When As4In5Sb (No. 160) (+1.5% uniaxial strain along [11-20], other dimensions held) is calculated with r2SCAN (remark: without LO-TO splitting), the highest Γ-point phonon frequency is 220 cm⁻¹.
We ran r2SCAN on LiNbO3-type ZnGeO3 (R3c) (remark: without LO-TO splitting) and found that its highest Γ-point phonon frequency is 751 cm⁻¹.
We ran r2SCAN on B2Al4P5As (P3m1) (remark: without LO-TO splitting) and found that its highest Γ-point phonon frequency is 712 cm⁻¹.
In the lab, Ge0.875Sn0.125 (alloy, diamond cubic, biaxially strained, Fd-3m) shows a highest zone-centre phonon of 291.1 cm⁻¹ (film, 300 K, Raman spectroscopy). When Ge7Sn (No. 146) is calculated with PBEsol (remark: without LO-TO splitting), the highest Γ-point phonon frequency is 255 cm⁻¹.